Computed values

MgLa₃O (Pm3̄m) by WC => volume 25.9 Å³/atom
CdB₂C₂ (Pnnm) by r2SCAN meta-GGA => volume 10.9 Å³/atom
CdI2-type SiS₂, at 4.5 gigapascals by r2SCAN+D3(BJ) => volume 16.5 Å³/atom [observed: SiS2 (I-42d) at ambient pressure: volume 21.34 Å³/atom (diffraction)]
Ti₂GaN (R3̄m) by TM => volume 12.9 Å³/atom